When Pd in Fm-3m (+2% biaxial strain in the (001) plane) is calculated with PET-OMAD-S (machine-learned potential), the volume is 14.6 Å3/atom. When unstrained Pd (Fm-3m) is measured, the volume is 14.75 Å³/atom (diffraction).
When dilithium metasilicate (Li$_{2}$SiO$_{3}$) in Cmc2$_{1}$ (ε$_{biax}$ = -0.8% in the (100) plane) is calculated with rigid-ion Morse (force field), the volume is 9.9 Å3/atom. When unstrained Li2SiO3 (Cmc21) is measured, the volume is 9.83 Å³/atom (298 K, diffraction).
When nickel (Ni) in Fm$\bar{3}$m is calculated with MEAM (force field), the volume is 10.9 Å3/atom. Experiment gives it a volume of 10.94 Å³/atom (diffraction).
We ran GFN1-xTB (tight binding) on Al5NP3As in Cm and found that its volume is 19.4 Å3/atom.
We ran r2SCAN meta-GGA on cubic sodium metatantalate and found that its volume is 12.3 Å3/atom. As measured, it has a volume of 12.15 Å³/atom (diffraction).
We ran DFT (PBE) on α-tungstia in P4/nmm and found that its volume is 14.3 Å3/atom. As measured, WO3 (P4/nmm) has a volume of 13.83 Å³/atom (diffraction).
When Cd1 Fe1 Mn1 Pb1 in P4mm (at 3 GPa) is calculated with MACE-MPA-0 (machine-learned potential), the volume is 17.8 Å3/atom.
We ran DFT (PBEsol) on Pb1 S5 Sn4 in I4/mmm and found that its volume is 24.0 Å3/atom.
When Hf1 Mo1 N2 in P$\bar{3}$m1 (ε$_{biax}$ = -1.6% in the (11$\bar{2}$0) plane) is calculated with DFT (PBE), the volume is 10.8 Å3/atom.
We ran DFT (PBE) on Sn3Ge in C2/m and found that its volume is 26.2 Å3/atom.
We ran DFT (PBE) on InCuSc2O4 in P-6m2 and found that its volume is 13.9 Å3/atom.
We ran MACE-MPA-0 (machine-learned potential) on Ba2 La1 O6 Ta1 in P4/mmm and found that its volume is 17.1 Å3/atom.
We ran PET-OMat-S (machine-learned potential) on ordered Pb$_{3}$SnSe$_{1.5}$Te$_{2.5}$ in Amm2 (ε$_{biax}$ = +0.5% in the (001) plane) and found that its volume is 33.1 Å3/atom.
When CoPt2NiAl4 in Amm2 is calculated with r2SCAN meta-GGA, the volume is 13.1 Å3/atom.
We ran r²SCAN+rVV10 on K2PtC2 in P-3m1 and found that its volume is 23.3 Å3/atom.
We ran DFT (PBE) on sodium bromide (NaBr) in P6$_{3}$/mmc (input structure in space group P$\bar{6}$2m) and found that its volume is 28.2 Å3/atom. As measured, NaBr (Fm-3m) has a volume of 26.65 Å³/atom (305 K, diffraction).
We ran PET-OMAD-S (machine-learned potential) on C4 Hf1 Mg1 Os2 in P4mm and found that its volume is 11.8 Å3/atom.
We ran MACE-MPA-0 (machine-learned potential) on Ru2 Ti1 W1 in P4/mmm (ε$_{biax}$ = -1.5% in the (001) plane) and found that its volume is 14.3 Å3/atom.
When ordered GaSe$_{0.625}$S$_{0.375}$ in P3m1 (ε$_{biax}$ = -3% in the (0001) plane) is calculated with PBE+D3(BJ), the volume is 22.3 Å3/atom.
We ran DFT-LDA on Al3 W1 in I4/mmm and found that its volume is 14.6 Å3/atom.
We ran rigid-ion Morse (force field) on Ti2SnSiO8 in Pmmm (at 4 GPa) and found that its volume is 10.2 Å3/atom.
We ran MACE-MPA-0 (machine-learned potential) on open-framework elemental silicon (Si24) in Cmcm and found that its volume is 21.7 Å3/atom. As measured, Si (Fd-3m) has a volume of 20.02 Å³/atom (298 K, diffraction).
We ran DFT (PBE) on α-caesium lead bromide and found that its volume is 43.4 Å3/atom. In experiments on it, the volume is 40.45 Å³/atom (diffraction).
When Al1 La2 O6 Ru1 in P4/mmm is calculated with PET-OMat-S (machine-learned potential), the volume is 11.8 Å3/atom.